First-principles data

| Compound | Symmetry | Case | Theory | Computed band gap [eV] | expt. |
|---|---|---|---|---|---|
| rhombohedral YLa5O9 | R3 | - | DFT-PBE | 4.0 | - |
| hafnium oxide (HfO2) | - | free-standing 2D crystal, -1.2% in-plane biaxial strain | GLLB-SC | 8.0 | - |
| trigonal ordered Sn0.125Si0.375Ge0.5 | P3m1 | - | SCAN | 0.0 | - |
| cubic VKAg2F6 | Fm-3m | - | DFT-r2SCAN | 0.0 | - |
| monoclinic B6P5N | Cm | [100]–[010] shear strain: +3% | HSE06@PBE | 1.9 | - |
| Al4NAs3 | Amm2 | - | DFT-PBE | 0.0 | - |
| Sr2H2ClBr | P4mm | +2.25% shear strain between [110] and [001] | GW (G0W0@PBE) | 5.9 | - |
| CuPt-ordered In0.5Al0.5P | R3m | - | DFT-PBE | 1.4 | In0.5Al0.5P (zincblende random alloy, F-43m): smallest direct gap = 2.6 eV (film, low-temperature optical absorption) |
| monoclinic ordered Ge0.25Si0.75 | P2/m | - | DFT-r2SCAN | 0.7 | - |
| Ga6AlInP8 | Pm | +0.8% uniaxial strain along [010] | HSE06@PBE | 2.1 | - |
| CdPbO2 | P4mm | at 1 GPa | optB88-vdW | 1.5 | - |
| γ-CuI | F-43m | - | DFT-HSE06 | 2.8 | band gap = 3.0 eV (approximate) |
| Mg3Sb2 | P-3m1 | - | DFT-r2SCAN | 0.6 | band gap = 0.8 eV |
| tetragonal yttrium tantalate (YTaO4) | P-4m2 | 8 GPa | GW (G0W0@PBE) | 3.7 | YTaO4 (phase not stated) at ambient pressure: optical gap = 5.0 eV (luminescence excitation spectrum) |
| orthorhombic ordered Mg0.25Zn0.75O | Amm2 | uniaxial strain ε = -0.8% along [010] | HSE06@PBE | 3.0 | Mg0.25Zn0.75O (alloy, P63mc): band gap = 3.83 eV (film, optical absorption) |
| SrSnPCl | R3m | - | DFT-PBE | 1.3 | - |